Calculated properties

[r²SCAN+rVV10] CsYTe4 (P4/nbm): net spin moment = 0.00 μ_B/atom
[r²SCAN+rVV10] pyrite-type PtBi2 (Pa-3): E_form = -0.27 eV atom⁻¹
[r2SCAN] MgZn2(SO4)3 (I-4): E_form = -1.72 eV atom⁻¹
[PBE0] LiMgF3 (R-3): calculated energy band gap = 10.68 eV
[r2SCAN] Cu2O(SeO4) (C2/m): net spin moment = 0.00 μ_B/atom
[r2SCAN] AuCd (P222_1): net spin moment = 0.00 μ_B/atom
[r2SCAN] calcium titanium trioxide (CaTiO3) (P6_3/mmc): atomic volume = 12.0 Å3/atom [measured: CaTiO3 (Pnma): volume = 11.18 Å³/atom (diffraction)]
[r2SCAN] KAlH4 (I41/a): atomic volume = 15.0 Å3/atom [measured: volume = 15.62 Å³/atom (diffraction)]
[DD-RSH-CAM with spin-orbit coupling] rocksalt barium monosulfide: calculated energy band gap = 3.78 eV [measured: band gap = 4.0 eV]
[r2SCAN] Ca2(AsO4)Cl (Pbcm): atomic volume = 15.4 Å3/atom [measured: volume = 15.52 Å³/atom (diffraction)]
[PBE] orthorhombic praseodymium scandium oxide: volumetric mass density = 5.80 g/cc, energy relative to the most stable decomposition products = -31 meV atom⁻¹ [measured: density = 5.965 g/cm³ (perovskite, from unit-cell volume)]
[r2SCAN] lithium aluminum disulfide (LiAlS2) (P3_221): atomic volume = 19.4 Å3/atom
[r2SCAN] TlGa2F7 (I4/mmm): E_form = -2.52 eV atom⁻¹
[r²SCAN+rVV10] LiAl(OH)4 (P2_1): net spin moment = 0.00 μ_B/atom
[PBE] TlLu2S2I3 (Imm2): volumetric mass density = 5.06 g/cc, energy relative to the most stable decomposition products = 43 meV atom⁻¹, cohesive energy = 4.00 eV atom⁻¹
[PBE] NaAlH4 (I41/a): B_0 = 18 GPa